DFT results

Measurements on Mg2GeO4 (spinel, Fd-3m) find an optical gap of 5.1 eV (film, spectroscopic ellipsometry). Calculations on Mg2GeO4 (space group Fd-3m) (+3% uniaxial strain along [001]) with GW (G₀W₀@HSE06) yield a calculated band gap of 6.5 eV.

With Stillinger-Weber (force field), we obtain for ordered Hg0.25Zn0.75S0.75Te0.25 (space group #160) a C44 of 20.96 GPa, an isotropic Poisson ratio (VRH) of 0.383, a longitudinal sound speed in the polycrystalline material of 4.777 km/s, a transverse acoustic velocity vT in polycrystalline form of 2.081 km/s and an elastic Debye temperature θD of 246.1 K.

In the lab, unstrained Ag2 Cd1 Ge1 S4 (Pna21) shows a band gap of 2.32 eV (UV/vis/NIR diffuse reflectance). With HSE06, we obtain for Ag2 Cd1 Ge1 S4 (space group #121) (+2% strain along the [100] axis, no transverse cell relaxation) a calculated band gap of 1.6 eV.

With PBEsol, we obtain for NiSn (space group P21/m) (on the lattice of CuSn) (remark: without LO-TO splitting) a highest Γ-point phonon frequency of 203 cm^-1.